Simulation summary

## FeAl2 (space group Fddd)
DFT (r2SCAN) results
rms displacement along one axis at 0 K (Fe): 0.039 Å
rms displacement along one axis at 0 K (Al): 0.049 Å

## MnAl2Se2S2 (space group C2), at 300 K
DFT (r2SCAN) results
lattice thermal conductivity (a): 7.1 W/(m K)
lattice thermal conductivity (b): 9.1 W/(m K)
lattice thermal conductivity (c): 7.4 W/(m K)

## Ca2Ga2SiO6(OH)2 (space group I-42m), hole carriers
r2SCAN + spin-orbit coupling results
remark: The holes are so heavy that they may hop rather than move in bands, which the calculation assumes
Seebeck coefficient at 300 K (doping 1e+18 per cm³): 787 μV/K
Seebeck coefficient at 300 K (doping 1e+19 per cm³): 589 μV/K
Seebeck coefficient at 300 K (doping 1e+20 per cm³): 390 μV/K
Seebeck coefficient at 300 K (doping 1e+21 per cm³): 187 μV/K

## LiMnVF6 (space group P4_2nm)
r2SCAN+U results
volume: 11.7 Å³/atom
experimental value: volume = 11.72 Å³/atom (293 K, diffraction)

## Ca3Rh(CN)3 (space group P6_3/m), CB electrons
r2SCAN + spin-orbit coupling results
remark: The undoped crystal's own electrons and holes change the coefficient by 10 μV/K or more up to 10¹⁹ per cm³ at 900 K, and the second set's often at heavier doping and lower temperature too. Those values hang on the gap, and on giving electrons and holes the same relaxation time. r2SCAN usually makes a gap too narrow. HSE06 gives these bands a gap of 1.29 eV
Seebeck coefficient at 600 K (doping 1e+18 per cm³): -558 μV/K
Seebeck coefficient at 600 K (doping 1e+19 per cm³): -365 μV/K
Seebeck coefficient at 600 K (doping 1e+20 per cm³): -180 μV/K
Seebeck coefficient at 600 K (doping 1e+21 per cm³): -54 μV/K

## Ba2Ca(PO4)2 (space group C2/m), hole carriers
r2SCAN + spin-orbit coupling results
remark: The holes are so heavy that they may hop rather than move in bands, which the calculation assumes
Seebeck coefficient at 300 K (doping 1e+18 per cm³): 738 μV/K
Seebeck coefficient at 300 K (doping 1e+19 per cm³): 540 μV/K
Seebeck coefficient at 300 K (doping 1e+20 per cm³): 344 μV/K
Seebeck coefficient at 300 K (doping 1e+21 per cm³): 159 μV/K

## Sr2RuO5 (space group Pnma)
DFT (r2SCAN) results
remark: In frozen waves, with the same functional and other k-points, the mode nearest to the one at 182i cm⁻¹ lies at 164i, so that frequency is doubtful
bulk modulus: 99 GPa

## LiBeN2H5F4 (space group Pna21)
DFT (r2SCAN) results
static dielectric constant: 5.4

## MgO (space group P63/mmc)
DFT (r2SCAN) results
highest phonon frequency: 719 cm-1
mean phonon frequency: 398 cm-1
Debye temperature of the mean phonon frequency: 763 K
widest phonon gap: 0 cm-1
zero point energy: 74.0 meV/atom
isochoric specific heat at 298 K: 0.912 J/(g K)
experimental value: MgO (Fm-3m): Debye temperature = 942 K (from elastic constants, from Voigt-Reuss-Hill speeds of measured elastic constants)

## CsBrF (space group I4/mmm)
r2SCAN+rVV10 results
mean phonon frequency (Cs): 64 cm-1
mean phonon frequency (Br): 111 cm-1
mean phonon frequency (F): 171 cm-1

## AgHfVO5 (space group C2/c), hole carriers
r2SCAN + spin-orbit coupling results
remark: The holes are so heavy that they may hop rather than move in bands, which the calculation assumes
Seebeck coefficient at 300 K (doping 1e+18 per cm³): 765 μV/K
Seebeck coefficient at 300 K (doping 1e+19 per cm³): 567 μV/K
Seebeck coefficient at 300 K (doping 1e+20 per cm³): 368 μV/K
Seebeck coefficient at 300 K (doping 1e+21 per cm³): 168 μV/K

## Li2ZrF6 (space group C2/c), hole carriers
r2SCAN + spin-orbit coupling results
remark: The holes are so heavy that they may hop rather than move in bands, which the calculation assumes
Seebeck coefficient at 600 K (doping 1e+18 per cm³): 828 μV/K
Seebeck coefficient at 600 K (doping 1e+19 per cm³): 629 μV/K
Seebeck coefficient at 600 K (doping 1e+20 per cm³): 431 μV/K
Seebeck coefficient at 600 K (doping 1e+21 per cm³): 235 μV/K